Calculated properties

compound, symmetry, system, observed, functional, remark, calculated VBM–CBM gap [eV]
SnS2, -, sheet, -, DFT (PBEsol), -, 1.5
K2In2IClBr2, P4mm, on the lattice of Tl2In2IClBr2, -, PBE0, -, 3.7
Ge3SO6, P2_1/m, -, -, HSE06@PBE, -, 4.2
Sc3AlO6, R3, on the lattice of In3AlO6, -, hybrid DFT (HSE06), -, 5.9
ZnAl2SnO6, P-3m1, +2% biaxial strain in the (0001) plane, -, DFT (r2SCAN), -, 0.0
GeSi2, C2/m, "+3% uniaxial strain along [100], other dimensions held", -, HSE06@PBE, -, 0.8
RbLuAsI, R3m, -, -, DFT (PBEsol), -, 1.9
SrCd2As2, P-3m1, "+3% uniaxial strain along [1-100], other dimensions held", -, r²SCANh, -, 1.1
Mo3ReS8, Pmm2, "+3% uniaxial strain along [100], other dimensions held", -, PBE+D3(BJ), -, 0.0
PbGeF2I2, R-3m, -, -, DFT-LDA, -, 1.0
YInN2, P4/nmm, -, -, DFT (PBE), -, 0.7
HInO2, Pmn21, -, "optical gap 3.7 eV (at an unstated temperature, by diffuse reflectance, on a powder)", mBJ, -, 3.9
Al2NAs, P3m1, on the lattice of Al2NP, -, PBE+D3(BJ), -, 0.0
Al3B3N5As, P3m1, -, -, hybrid DFT (HSE06), "doubtful: the cells may differ in a second way, such as a distortion that only some of them made, so their differences needn't come from the stated change", 0.0
TiSeTe, -, sheet, -, DFT (PBE), -, 0.2
Al4Se3S, P-6m2, -, -, HSE06@PBE, -, 1.9
SnHfSi2O8, Imm2, +1.6% biaxial strain in the (001) plane, -, HSE06@PBE, -, 4.8
CsCl-type CsH, Pm-3m, -, CsH (Fm-3m): band gap 4.4 eV (at zero pressure), DFT (PBEsol), -, 2.5
LiNbSe3, R-3c, at 2 GPa, -, vdW-DF-cx, -, 0.0
Nb3Au, Pm-3n, "-3% uniaxial strain along [111], other dimensions held", "unstrained Nb3Au (A15, Pm-3n): band gap 0 eV (a metal, no gap)", DFT (PBEsol), -, 0.0
Si8C7Ge, Pm, +1.5% uniaxial strain along [001], -, DFT (PBE), -, 0.0
Pb2ZrTiO6, Pmm2, "+1.5% biaxial strain in the (010) plane, other dimensions held", -, hybrid DFT (HSE06), "doubtful: the step to a band edge, which was taken from another method's bands, may not hold here", 3.6
NbReS4, P-6m2, at 0.5 GPa, "NbReS4 (alloy, P-6m2): optical gap 1.03 eV (1 layer, FTIR absorption onset)", DFT-LDA, -, 0.0
Al3InN4, I4/mmm, +1.2% uniaxial strain along [001], -, HSE06@PBE, -, 3.3